Simulation summary

CsPO3 (#62), gap: G0W0 / the Bethe-Salpeter equation (on r2SCAN's bands) / binding energy of the lowest singlet exciton by the Bethe-Salpeter equation 1.168 eV / height of the first bright exciton above the lowest singlet 0.000 meV / separation of the lowest singlet from the first that isn't dark 0.000 meV / total oscillator strength of the first bright exciton 0.19 per nm³ / best-polarised oscillator strength of the first bright exciton 0.6 per nm³ / height of the lowest singlet exciton above the lowest triplet 162.5 meV
Rb3Lu2(PO4)3 (#15) / r²SCAN / volume 15.3 Å³ per atom
MgGaCl3 (#160) / r²SCAN / energy of formation -1.55 eV per atom
Y2AlGe2 (#127) / PBEsol, Reuss's bound at 300 K / Reuss bulk modulus at 300 K by PBEsol 77.3 GPa
Sr6PdPt (#225), wavelength: 633, thickness: 10 / PBE, for the best-conducting or the mean polarisation / energy of the lowest plasmon for the best-conducting or the mean polarisation 4.68 eV
LaRu2GeAs (I4mm) / phonons alone in r2SCAN, at 300 K / mean free path of electrons at 300 K in r2SCAN 6.8 nm
RbAgTe (P213) / r²SCAN / hole mass in the heaviest direction 1.33 mₑ / density-of-states mass of the holes 6.42 mₑ / holes' distance to the next band at their edge 0.33 eV / holes' least distance to the next band, among the states near their edge 0.00 eV
PbFCl-type CaHCl / rev-vdW-DF2 / volume 16.3 Å³ per atom [experimental value: volume = 16.96 Å³/atom (diffraction)]